We ran LDA on CoFe$_4$NiPd$_2$ (space group I4/mmm, no. 139) (-1.2% biaxial strain in the (001) plane) and found that its volume per atom is 11.4 Å3/atom.

We ran r2SCAN+rVV10 on GeS (space group Pmma, no. 51) and found that its volume per atom is 26.3 Å3/atom. As measured, GeS (Pnma) has a volume of 20.48 Å³/atom (diffraction).

We ran PBEsol on AsAu$_2$Se (space group R$\bar{3}$m, no. 166) and found that its volume per atom is 19.3 Å3/atom.

We ran PET-OMAD-S (machine-learned potential) on Pb$_4$S$_6$SeSn$_3$ (space group Cm, no. 8) and found that its volume per atom is 25.2 Å3/atom.

When Cu$_5$W (space group Amm2, no. 38) (-4.5% biaxial strain in the (100) plane) is calculated with PBEsol, the volume per atom is 11.6 Å3/atom.

When Cs$_2$ScSe$_4$Y (space group P$\bar{3}$m1, no. 164) (+3.6% biaxial strain in the (11-20) plane) is calculated with PBEsol, the volume per atom is 31.2 Å3/atom.

When AgCoNiSb$_4$ (space group C2/m, no. 12) (+1% biaxial strain in the (010) plane) is calculated with PET-OMat-S (machine-learned potential), the volume per atom is 21.1 Å3/atom.

When S$_4$SnTe (space group P$\bar{1}$, no. 2) (P-1 order with 58% unlike pairs) is calculated with rev-vdW-DF2, the volume per atom is 24.0 Å3/atom.